Simulation summary

RPBE gives Ga3NPAs in P3m1 a volume of 20 Å³ per atom.
PBE+D3(BJ) predicts that 1T-HfSe2 in P-3m1 has a volume of 24 Å³ per atom.
PBEsol predicts that AlGaNP in Cm has a volume of 15 Å³ per atom.
optB88-vdW gives Ni2H in R-3m a volume of 8 Å³ per atom.
LDA predicts that Zn2SSe in P-4m2 has a volume of 20 Å³ per atom.
PBE predicts that NaCl-type hafnium(IV) carbide has a volume of 13 Å³ per atom.
PET-OMAD-S (machine-learned potential) predicts that InBPAs in P3m1 has a volume of 19 Å³ per atom.
SevenNet-l3i5 (machine-learned potential) predicts that InCoMnNb in F-43m has a volume of 15 Å³ per atom.
LDA gives ZnCdO2 in Pmc21 (+2% uniaxial strain along [001]) a volume of 14 Å³ per atom.
In experiments on NiP (Pbca), the volume is 12.72 Å³/atom (diffraction). MACE-MPA-0 (machine-learned potential) gives nickel monophosphide in P63/mmc a volume of 13 Å³ per atom.
PBEsol gives TiZnCdSe4 in I-4 (-3% biaxial strain in the (001) plane) a volume of 25 Å³ per atom.
r2SCAN predicts that RuNbO4 in Cmmm (+0.5% biaxial strain in the (010) plane) has a volume of 11 Å³ per atom.
PBEsol gives Ti2LaKO6 in Amm2 a volume of 12 Å³ per atom.
PET-OMat-S (machine-learned potential) gives NbZrHf2O8 in P-4m2 (+2.4% biaxial strain in the (001) plane) a volume of 12 Å³ per atom.
SevenNet-l3i5 (machine-learned potential) gives TiWZr2Si4 in Pm (-0.8% uniaxial strain along [100]) a volume of 16 Å³ per atom.
PBE+D3(BJ) gives AlGaInAs3 in P3m1 a volume of 25 Å³ per atom.
PBE gives Al4As3P in P-43m a volume of 23 Å³ per atom.
In the lab, unstrained InN (P63mc) shows a volume of 15.39 Å³/atom (diffraction). MACE-MPA-0 (machine-learned potential) predicts that rock-salt InN in Fm-3m (+1.6% uniaxial strain along [001]) has a volume of 13 Å³ per atom.
PET-OMat-S (machine-learned potential) predicts that NiHfGe2Si2 in F222 (at 4.5 GPa) has a volume of 15 Å³ per atom.
In the lab, HfO2 (P21/c) shows a volume of 11.53 Å³/atom (diffraction). LDA predicts that t-hafnium dioxide has a volume of 11 Å³ per atom.
When unstrained Y (P63/mmc) is measured, the volume is 33.01 Å³/atom (diffraction). r2SCAN+rVV10 predicts that hexagonal close-packed yttrium (-0.75% uniaxial strain along [11-20]) has a volume of 33 Å³ per atom.
rev-vdW-DF2 predicts that Pb8C7Ge in P3m1 has a volume of 20 Å³ per atom.
PBE predicts that Ti2CaPbO6 in P4/mmm (at 4.5 GPa) has a volume of 12 Å³ per atom.
PBEsol predicts that Sc2O2Se in I4/mmm has a volume of 14 Å³ per atom.